First-principles data

* Y2InS [P63/mmc]: DFT (r2SCAN) formation energy -1.41 eV atom⁻¹
* Fe5Co6Si [Immm, orthorhombic]: DFT (r2SCAN) formation energy -0.27 eV atom⁻¹
* Sr4MnAs4 [P4_2/nmc, tetragonal]: DFT (r2SCAN) formation energy -1.15 eV atom⁻¹
* Al2SbAs [I-42d, tetragonal]: HSE06+D3 formation energy -0.35 eV atom⁻¹
* Ni5O6 [C2/m, monoclinic]: DFT (r2SCAN) formation energy -1.10 eV atom⁻¹
* SrBe3O4 [P-62c, hexagonal]: DFT (r2SCAN) formation energy -2.99 eV atom⁻¹
* Li2Ni3Zn4 [P-3m1, trigonal]: DFT (r2SCAN) formation energy -0.19 eV atom⁻¹
* Al4As2O9 [Pbam, orthorhombic]: DFT (r2SCAN) formation energy -2.64 eV atom⁻¹
* Li2MgZrO4 [I-4m2]: hybrid DFT (HSE06) formation energy -2.81 eV atom⁻¹
* Ga3AlP4 [P-43m, cubic]: DFT (r2SCAN) formation energy -0.58 eV atom⁻¹
* behierite (tantalum borate): PBE0 formation energy -2.82 eV atom⁻¹
* In5P3Te3 [Cm, monoclinic]: r2SCANh formation energy -0.41 eV atom⁻¹
* L10 CuAu: DFT (r2SCAN) formation energy -0.06 eV atom⁻¹; vs lab value: formation enthalpy = -18 kJ/mol, or -0.0932 eV per atom (at 320 K, by liquid tin solution calorimetry)
* Sc3Se3S [Pm-3m, cubic]: r2SCAN+rVV10 formation energy -1.94 eV atom⁻¹
* TiRhZn [P4/nmm, tetragonal]: DFT (r2SCAN) formation energy -0.58 eV atom⁻¹
* Mg2CdZnS4 [I-42m, tetragonal]: DFT (r2SCAN) formation energy -1.26 eV atom⁻¹